First-principles data

[DFT-PBEsol] Cs3Br2I [P-3m1], on the lattice of Cs3Cl2I: calculated smallest direct gap = 4.053 eV
[PET-OMat-S (machine-learned potential)] triclinic ordered ScTe0.5Se1.5 [P1], -3% biaxial strain in the (010) plane: energy relative to the unstrained cell = 9.415 meV/atom, mean in-plane stress, positive in tension = -1.972 GPa
[DFT-PBEsol] Al4B2N4AsP [Cm]: lowest optical phonon at the zone centre (negative if imaginary) = 147.8 cm⁻¹
[r²SCAN+SOC] orthorhombic LaZnAl [Imm2], +1% biaxial strain in the (001) plane: volume = 23 Å³ per atom
[RS-DDH] MgSc2SeSTe2 [P1]: calculated band gap = 2.5 eV
[DFT-PBEsol] tetragonal Ni2CuIn [P4/mmm] (remark: without LO-TO splitting): top optical phonon = 250 cm⁻¹
[HSE03] hexagonal LiBaAs [P63/mmc]: calculated smallest direct gap = 1.389 eV
[vdW-DF2] orthorhombic CuAgGa4As2Te4 [C222]: shear modulus (Hill average) = 17.31 GPa, Young's modulus (Hill average) = 44.83 GPa, highest zone-centre vibration of the computed cell = 210.3 cm⁻¹, energy of mixing from CuGa2AsTe2 and AgGa2AsTe2 in the I-4m2 structure = 5.096 meV/atom, Poisson's ratio (Hill average) = 0.295, longitudinal speed of sound in a polycrystal = 3.448 km/s
[DFT-PBEsol] orthorhombic Hf2MoN3 [Immm]: bulk modulus = 300 GPa
[r²SCAN+D3(BJ)-ATM] tetragonal ordered Sn0.75Ge0.25O2 [P-4m2], +2% biaxial strain in the (110) plane: lowest optical phonon at the zone centre (negative if imaginary) = 56.81 cm⁻¹, mean electronic relative permittivity = 3.856, long-wavelength refractive index (mean over directions) = 1.964
[vdW-DF] Sr2AuAs [Fm-3m]: calculated band gap = 0.6 eV
[HSE12] Cs2SrPbBi2 [P-4m2]: elastic constant C33 = 20.20 GPa, elastic constant C44 = 3.28 GPa, Poisson's ratio (Hill average) = 0.365, longitudinal speed of sound in a polycrystal = 1.944 km/s, transverse speed of sound in a polycrystal = 0.897 km/s, elastic Debye temperature = 82.85 K
[DFT-PBEsol] monoclinic Zr6In3C2As [Cm]: density of states within about 0.4 eV of the Fermi level = 0.501 states/eV per atom, shear modulus (Hill average) = 66.97 GPa, Young's modulus (Hill average) = 167.4 GPa, highest zone-centre vibration of the computed cell = 545.4 cm⁻¹, energy of mixing from Zr2InAs and Zr2InC in the R3m structure = 56.17 meV/atom, Poisson's ratio (Hill average) = 0.249
[DFT (LDA)] Ca2LaNbO6 [I4/m] (remark: doubtful: it includes the strain energy of another functional's geometry): energy of formation = -3.2 eV per atom
[MACE-MPA-0 (machine-learned potential)] monoclinic Sr6As3ICl2 [C2/m]: volume = 34 Å³ per atom
[DFT-r2SCAN] tetragonal RuCoNiAl3 [P4mm]: lowest optical phonon at the zone centre (negative if imaginary) = 143.7 cm⁻¹
[AM05] Sr4Ti3O10 [I4/mmm]: calculated smallest direct gap = 2.134 eV
[DFT-r2SCAN] tetragonal Ba2SrInO [P4/mmm]: resistivity times mean free path, ρλ (along c) = 17.94 10⁻¹⁶ Ω m²
[DFT-r2SCAN] orthorhombic Rb3InP2 [Ibam], on the lattice of K3InP2 (remark: without LO-TO splitting): top optical phonon = 286 cm⁻¹
[WC] orthorhombic TiCuAl6 [Cmmm]: density of states within about 0.2 eV of the Fermi level = 0.679 states/eV per atom
[DFT (LDA)] alpha-Ti [P63/mmc]: volume = 16 Å³ per atom [experiment: volume 17.64 Å³/atom (diffraction)]
[r²SCAN+D3(BJ)] trigonal HfSnS2Te2 [P3m1], +1% uniaxial strain along [11-20]: lattice constant a = 3.834 Å, lattice constant c = 12.88 Å, density = 6.201 g/cm³, mean distance to the nearest neighbour = 2.683 Å, shortest distance from S to its first shell of neighbours = 2.548 Å, longest distance from S to its first shell of neighbours = 2.643 Å
[DFT-PBEsol] orthorhombic ZrRhSi [Pnma]: elastic Debye temperature = 481.2 K
[SevenNet-l3i5 (machine-learned potential)] tetragonal GdFe2Si2 [I4/mmm]: volume = 15 Å³ per atom
[r²SCAN+D3(BJ)] orthorhombic SnMoS4 [Amm2] (remark: without LO-TO splitting): top optical phonon = 392 cm⁻¹
[evGW0@r²SCAN] rhombohedral Ga3BP4 [R3m]: calculated band gap = 1.7 eV
[DFT-r2SCAN] full-Heusler HfNi2Sn [Fm-3m]: density of states within about 0.2 eV of the Fermi level = 0.494 states/eV per atom, mean Fermi velocity = 4.196 10⁵ m/s, Drude plasma energy (mean over directions) = 4.142 eV, resistivity times mean free path, ρλ (mean over directions) = 13.66 10⁻¹⁶ Ω m²
[DFT-r2SCAN] hexagonal Ca3Sr3As4P2 [P-62m] (remark: without LO-TO splitting): top optical phonon = 441 cm⁻¹
[DFT-r2SCAN] rhombohedral ScZrPSe [R3m]: resistivity times mean free path, ρλ (in the basal plane) = 34.67 10⁻¹⁶ Ω m², resistivity times mean free path, ρλ (along c) = 95.66 10⁻¹⁶ Ω m²
[DFT (LDA)] tetragonal ordered Si0.5Ge0.1Sn0.4 [I-4m2], at 4 GPa: lowest optical phonon at the zone centre (negative if imaginary) = 57.17 cm⁻¹
[DFT-r2SCAN] cubic Fe2GaGe [Fm-3m]: energy of formation = 0.2 eV per atom
[DFT-PBEsol] tetragonal Hf2Sn [I4/mmm], on the lattice of Ti2Sn (remark: without LO-TO splitting): top optical phonon = 202 cm⁻¹